1. pyrochlore Y2Mn2O7: r2SCAN meta-GGA volume 11.0 Å³ per atom; vs experiment: volume = 11.03 Å³/atom (diffraction)
2. VSe5 in C2: HSE06 hybrid DFT calculated least direct gap 1.77 eV
3. Ir2OsO6 in P42/mnm: r2SCAN, Reuss's bound at 300 K Reuss bulk modulus at 300 K by r2SCAN 284.7 GPa
4. Y10TiB16O3 in P-3m1: r2SCAN meta-GGA energy above competing phases 24 meV/atom, cohesive energy 6.29 eV/atom, states at Fermi level 0.30 per eV per atom